First-principles data

Formula & Symmetry & experiment & Method & Volume per atom [Å³/atom] \\
\hline
Sc6Ir5Ag & Immm & - & DFT (r2SCAN) & 17.0 \\
Fr$_{2}$NaAlP$_{2}$ & Ibam & - & r2SCAN+rVV10 & 29.8 \\
NaMgHgSb & F-43m & - & DFT (r2SCAN) & 24.0 \\
Cs3AlAs2 & P21/c & volume 40.42 Å³/atom (diffraction) & r2SCAN+rVV10 & 39.6 \\
RbGdMnO3 & Cmcm & - & r2SCAN+U & 18.5 \\
YSc3Cu8 & P3m1 & - & DFT (r2SCAN) & 15.2 \\
Sc3Ag2C & Cmmm & - & DFT (r2SCAN) & 17.9 \\
Na$_{5}$RhO$_{4}$ & C2/m & - & DFT (r2SCAN) & 14.2 \\
Ir$_{2}$InSi & P2/m & - & DFT (r2SCAN) & 15.2 \\
Ba$_{2}$PtGaN & P2$_{1}$/m & - & r2SCAN+rVV10 & 23.5 \\
ZnHfN$_{2}$ & I-42d & - & DFT (r2SCAN) & 13.4 \\
FeCrGeSe4 & P4122 & - & DFT (r2SCAN) & 21.6 \\
K$_{3}$Fe(SO$_{4}$)$_{3}$ & R-3 & - & r2SCAN+U & 14.8 \\
ScCuAl & Imma & - & DFT (r2SCAN) & 16.2 \\
Ag$_{2}$Au$_{5}$ & C2/c & - & DFT (r2SCAN) & 17.5 \\
NbNiGa & P-6m2 & - & DFT (r2SCAN) & 14.2 \\